Calculated properties

orthorhombic Au3InO2 [No. 51] by PBEsol => formation energy -0.1 eV per atom
rutile GeO2, uniaxial strain ε = +2% along [001] by PBEsol => hole mass (harmonic mean over directions) 1.263 m_e, energy relative to the unstrained cell 4.608 meV/atom, uniaxial stress, positive in tension 7.710 GPa
PSi, two-dimensional (2D) nanosheet by PBEsol => hole mass (harmonic mean over directions) 0.371 m_e
tetragonal O5TiW [No. 107], at a pressure of 4 GPa by vdW-DF-cx => volume 17 Å³ per atom
rhombohedral HgO3Ti [No. 167] by HSE03 => computed smallest direct gap 2.582 eV
rhombohedral Al5Ir [No. 167] by RPBE => volume 15 Å³ per atom
LiCaAlF6 [P-31c] by HSE06@PBE => computed band gap 10.2 eV; vs expt.: band gap = 12.65 eV (Li2ZrF6 type)
tetragonal Ga3Ge2 [No. 127] by PBEsol => density of states within about 0.2 eV of the Fermi level 0.477 states/eV per atom
tetragonal Co2Fe2NiPt [No. 99], -1.2% (001) biaxial strain by EAM (force field) => volume 11 Å³ per atom
Fe2Co4InGe [R-3m] by SevenNet-0 (machine-learned potential) (remark: without LO-TO splitting) => highest zone-center phonon 235 cm⁻¹
trigonal Cr3O [No. 163], uniaxial strain ε = +2.4% along [0001] by CHGNet 0.3.0 (machine-learned potential) => volume 10 Å³ per atom
GeS2Se2Si, two-dimensional (2D) nanosheet by revPBE => electron affinity 5.7 eV
triclinic Ca2H4MgO10P2 [No. 2] by MACE-MPA-0 (machine-learned potential) => formation energy -2.4 eV per atom
Ge2CTe6 [C222] by r2SCAN (remark: doubtful) => density of states within about 0.2 eV of the Fermi level 0.157 states/eV per atom
trigonal Co2In3Ni [No. 164] by LDA (VWN) => magnetic moment 0.3 μB per atom
Heusler AuCuZn2 [No. 225] by PET-MAD-S 1.6 (machine-learned potential) => volume 14 Å³ per atom; vs expt.: volume = 14.38 Å³/atom (diffraction)
orthorhombic Al2Ga2N3P [No. 38], ordered, space group Ama2 by MACE-MPA-0 (machine-learned potential) => shear modulus (Hill average) 62.97 GPa, Young's modulus (Hill average) 160.8 GPa, highest zone-centre vibration of the computed cell 618.0 cm⁻¹, energy relative to the Fmm2 order 34.85 meV/atom
tetragonal LaNi2P2 [No. 139], uniaxial strain ε = +2% along [110] by SCAN (remark: doubtful: it relaxed to a cell whose proportions differ from the given one's by over 8%) => density of states within about 0.2 eV of the Fermi level 0.531 states/eV per atom, energy relative to the unstrained cell 2.497 meV/atom, uniaxial stress, positive in tension 2.241 GPa
monoclinic Mg6Se8SnZn [No. 12], -2% (001) biaxial strain by PBE (remark: doubtful: the gap is so narrow that the bands may be inverted) => hole mass (harmonic mean over directions) 0.604 m_e
orthorhombic C3Ti2V [No. 71] by PBEsol => volume 9 Å³ per atom
monoclinic CoCs2F6Tl [No. 12] by PBE+U => volume 20 Å³ per atom
MnFeNi2 [I-4m2], +3.6% biaxial strain in the (001) plane by r2SCAN (remark: not the ground state) => magnetic moment 1.9 μB per atom
monoclinic As3B5InN3 [No. 8] by rSCAN (remark: doubtful: it includes the strain energy of another functional's geometry) => formation energy -0.2 eV per atom
zinc-blende GaSb [F-43m] by r2SCAN => volume 29 Å³ per atom